- Pd$_{20}$Te$_{7}$ (R-3), Zn atom occupying a Pd lattice site (site 3 of 4), 1 out of 20: PET-MAD-S 1.6 (machine-learned potential) ΔE$_{sub}$ 0.28 eV
- chalcopyrite AgAlTe$_{2}$, Ir atom occupying an Ag lattice site, 1 out of 10: RS-DDH calculated widest band gap in the vicinity of the Fermi level 1.170 eV, calculated E$_{LUMO}$ − E$_{HOMO}$ 1.170 eV [measured: undoped AgAlTe2 (I-42d): band gap = 2.3 eV]